DFT results

Q: What does PBEsol give for Zr4SnB2N2 (space group P-6m2)?
A: The bulk modulus is 196 GPa.

Q: What does r2SCAN give for Ta2O5 (space group Cm)?
A: The magnetic moment is 0.00 μB/atom.

Q: What does r2SCAN give for Ti4Ge2N3 (space group Cmce)?
A: The formation energy is -1.34 eV/atom.

Q: What does r2SCAN give for tugarinovite (MoO2)?
A: The shear modulus is 113 GPa and the Young's modulus is 293 GPa.

Q: What does HSE06 give for K4Ba8SbAs3O4 (space group Pm)?
A: The calculated band gap is 1.67 eV.

Q: What does r2SCAN give for TaPd (space group P4/nmm)?
A: The shear modulus is 78 GPa and the Young's modulus is 210 GPa.

Task: estimate the r2SCANh result for Ag8Cu8Al15SbS32 (space group P-4).
Answer: volume 20.0 Å³/atom

Experiment gives KInSe2 (C2/c) an optical gap of 2.71 eV (at an unstated temperature, from a Tauc plot of absorption, on a film).
Q: What does HSE06 give for KInSe2 (space group I4/mcm)?
A: The calculated band gap is 2.64 eV.

Task: estimate the HSE06 result for BeGa2P2Se (space group Pmn21).
Answer: formation energy -0.63 eV/atom

Task: estimate the r2SCAN result for HfSi5N8 (space group C2/m).
Answer: formation energy -1.32 eV/atom

Q: What does r2SCAN give for Ba4Sr2Hf4Nb4O19 (space group I4/mmm)?
A: The volume is 14.4 Å³/atom.

Task: estimate the r2SCAN+rVV10 result for NbXeF7 (space group P21/c).
Answer: density 3.86 g/cm³, energy above competing phases 15 meV/atom and cohesive energy 3.90 eV/atom

Q: What does r2SCAN+rVV10 give for K2Na2TlHg2VS8 (space group P222)?
A: The magnetic moment is 0.00 μB/atom.

Task: estimate the r2SCAN result for a (01-13) slab of BeHfN2 (space group P3m1) (remark: may be polar).
Answer: surface energy 1.79 J/m2

Task: estimate the r2SCAN result for WSi2N4 (space group P-6m2).
Answer: density 6.62 g/cm³, energy above competing phases -72 meV/atom and cohesive energy 6.32 eV/atom

Q: What does r2SCAN+rVV10 give for CsPrTeBr2 (space group Cmcm)?
A: The formation energy is -1.88 eV/atom.

Q: What does r2SCAN give for half-Heusler MnCoSb (space group F-43m)?
A: The shear modulus is 61 GPa and the Young's modulus is 153 GPa.

Task: estimate the r2SCAN+rVV10 result for ordered InSb0.5P0.5 (space group I-42d).
Answer: density 5.35 g/cm³, energy above competing phases 22 meV/atom and cohesive energy 3.16 eV/atom

Task: estimate the r2SCAN+rVV10 result for ordered W0.5Mo0.5O3 (space group P-1).
Answer: bulk modulus 44 GPa

Task: estimate the r2SCAN+U result for alpha-Zn3V2O8.
Answer: formation energy -2.08 eV/atom

Task: estimate the r2SCAN+rVV10 result for Cu4Ga3AlTe8 (space group C2).
Answer: formation energy -0.34 eV/atom

Q: What does r2SCAN+rVV10 give for CsK2Sc9Te12 (space group P-31m)?
A: The surface energy of the lowest termination of the easiest face is 0.37 J/m².

Task: estimate the the study of doping limits (r2SCAN, against HSE06's band edges) result for LuAg4Sc3S8 (space group P3m1).
Answer: p-type doping limit above the valence-band top 0.79 eV, n-type doping limit below the conduction-band bottom 1.32 eV and lower doping limit 0.79 eV

Task: estimate the r2SCAN+rVV10 result for the (100) surface of As2P2S7 (space group P21/c).
Answer: ionization potential 6.55 eV